Simulation summary

formula & space group & case & functional & ρ(300 K) [micro-ohm cm] & measured \\
\hline
Lu & P63/mmc & - & GGA-PBEsol & 38.5 & resistivity = 58.2 μΩ cm (hcp, 298 K) \\
TiMo3 & Cmmm & - & GGA-PBEsol & 12.4 & - \\
fluorite-type LuH2 & - & (001) plane strained biaxially by +0.75% & r²SCAN & 14.4 & unstrained LuH2 (cubic fluorite, Fm-3m): resistivity = 9.3 μΩ cm (295 K, four-probe resistivity) \\
TaWNb2 & #216 & - & GGA-PBEsol & 9.4 & - \\
δ′-LiAl3 & Pm-3m & - & r²SCAN & 4.7 & - \\
AgCuSn & #216 & - & GGA-PBEsol & 5.8 & - \\
HfNbC2 & #123 & 1/1 superlattice & GGA-PBEsol & 18.5 & - \\
Ti2Ag & I4/mmm & +3% biaxial strain in the (001) plane, other dimensions held & GGA-PBEsol & 23.9 & - \\